formula; space group; case; functional; remark; result; expt.
monoclinic PdCo6; C2/m, No. 12; -; PBEsol; -; net spin moment 1.5 μB per atom; -
cubic SnTe; -; -; PBE; -; V/N 33 Å³/atom; volume 31.45 Å³/atom (diffraction)
rock-salt AgCl; Fm-3m, No. 225; (001) surface, 21.8 Å film; r2SCAN+rVV10; -; calculated E_g (direct) 2.639 eV; bulk AgCl (Fm-3m): smallest direct gap 5.1 eV (roughly, at an unstated temperature, from the absorption edge)
cubic ordered Ba0.5Sr0.5; Pm-3m, No. 221; -; LDA; -; "density of states within about 0.4 eV of the Fermi energy 1.396 states/eV per atom; mixing enthalpy (reference states: Sr and Ba, both in space group Im-3m) 7.130 meV per atom"; -
VNi3Te8; C2/m; sheet, 1 layer; PET-OMat-S (machine-learned potential); doubtful: it includes the strain energy of another functional's geometry; formation enthalpy -0.2 eV per atom; -
alpha-quartz SiO2; P3_221, No. 154; (0001) surface, 16.3 Å film; r2SCAN; -; specific surface energy 2.6 J/m2; SiO2 (quartz, P3121): mean surface energy 0.78 J/m² (powder)
cubic PbCdNa2; F-43m, No. 216; -; PET-OMat-S (machine-learned potential); -; formation enthalpy -0.1 eV per atom; -
trigonal Cd2SnSe2Te; P3m1, No. 156; arsenic at the selenium position (next to 3 Cd and 3 Sn), 1 in 8; PBE; doubtful: it includes the strain energy of another functional's geometry; energy of substitution 1.0 eV; -
cubic Cr3Si; Pm-3n, No. 223; -; PBEsol; -; V/N 11 Å³/atom; volume 11.81 Å³/atom (diffraction)
tetragonal Cd3SSe2; I-4m2, No. 119; (100) surface, 6.5 Å film; PBE; -; ionization energy 5.7 eV; -
trigonal ordered MoSSe0.25Te0.75; P3m1, No. 156; -; LDA; doubtful: it includes the strain energy of another functional's geometry; formation enthalpy -0.6 eV per atom; -
NiAs-type NiTe; P6_3/mmc, No. 194; (10-10) surface, 6.9 Å film; PBEsol; -; density of states within about 0.2 eV of the Fermi energy 0.545 states/eV per atom; -
Zr2VRe3; P63/mmc; -; LDA; -; density of states within about 0.4 eV of the Fermi energy 0.863 states/eV per atom; -
rhombohedral ordered Hf0.25Zr0.75N; R-3m, No. 166; tin at the zirconium position (site 2 of 2), 1 in 12; PBEsol; -; density of states within about 0.4 eV of the Fermi energy 0.343 states/eV per atom; -
YB2C2; P4/mbm; (101) surface, 7.3 Å film; r2SCAN; -; density of states within about 0.2 eV of the Fermi energy 0.236 states/eV per atom; -
monoclinic PdPtSe4; P2_1/c, No. 14; -; rev-vdW-DF2; -; "cell length a 5.790 Å; b-axis length 5.924 Å"; -